Calculated properties

- VC in P-6m2: r²SCAN-L calculated band gap 0.00 eV [measured: VC (NaCl type, Fm-3m): band gap = 0 eV (a metal, no gap)]
- cubic CsK2Sb (potassium cesium antimonide) in Fm-3m, (110)-oriented surface, 6.0 Å thick film: HSE06 calculated band gap 0.56 eV [measured: CsK2Sb (cubic, Fm-3m): band gap = 1.0 eV (p-type photocathode)]
- cubic CrGa2Ir(110) slab in Fm-3m, 10.7 Å thick film: MS-B86bl calculated band gap 0.00 eV
- trigonal CoIrO6Pb in P-31m: PBEsol+DMFT calculated band gap 0.00 eV
- orthorhombic Mo5NbW6 in Immm: HSE06 calculated band gap 0.00 eV
- tetragonal ZnTe (zinc telluride) in P4_2/mnm, (100)-oriented surface, 14.8 Å thick film: HSE06 calculated band gap 2.49 eV [measured: bulk ZnTe (F-43m): band gap = 2.39 eV (2 K)]
- tetragonal CuMg3Sc4(110) slab in P4/mmm, 11.5 Å thick film: PBEsol calculated band gap 0.00 eV
- orthorhombic MoNi14V in Imm2: HSE06 calculated band gap 0.00 eV
- monoclinic PtSe6TiV in Cm, 2D slab, 1 ML: rVV10 (remark: doubtful: the gap is so narrow that the bands may be crossed or inverted) calculated band gap 0.11 eV
- monoclinic CoScSi2Ti(010) slab in C2/m, 7.7 Å thick film: HSE06 calculated band gap 0.00 eV
- HgZnTe2 in Pna21, (100) surface, 7.7 Å film: HSEsol calculated band gap 1.80 eV
- cubic InMgRhZr(110) slab in F-43m, 9.3 Å thick film: sX-LDA calculated band gap 0.00 eV
- Ir5InGa4 in P4/mmm, (110) surface, 8.5 Å film: HISS calculated band gap 0.00 eV
- SrMgPtGa2 in Imm2: HSE06 calculated band gap 0.00 eV
- monoclinic As3Cs2Mg2P3Zn6 in C2: HSE06 calculated band gap 1.17 eV
- orthorhombic MgMoO6Te in P2_12_12, 2D slab, 1 ML: HISS+SOC calculated band gap 4.85 eV
- tetragonal Fe3MnNi2(110) slab in P4mm, 8.0 Å thick film: HSE06 calculated band gap 0.00 eV
- marcasite-type platinum dibismuthide: HISS+SOC calculated band gap 0.00 eV [measured: PtBi2 (Pa-3): band gap = 0 eV (a metal, no gap)]
- Ta3V3Rh2 in R32, (10-10) surface, 4.0 Å film: PBEsol calculated band gap 0.00 eV
- Ca2ZnNBi in P21/m: HSE06 calculated band gap 0.53 eV
- MnP-type iridium monosilicide(010) slab in Pnma, 4.9 Å thick film: r2SCAN calculated band gap 0.00 eV
- orthorhombic AgScSeSrTe2(110) slab in Cmcm, 8.1 Å thick film: HSE06 calculated band gap 2.05 eV
- tetragonal Br5Cs2MoO(100) slab in I4mm, 3.7 Å thick film: HSE06 calculated band gap 2.72 eV
- rhombohedral Cr2O11Ta2 in R-3m: TM calculated band gap 1.95 eV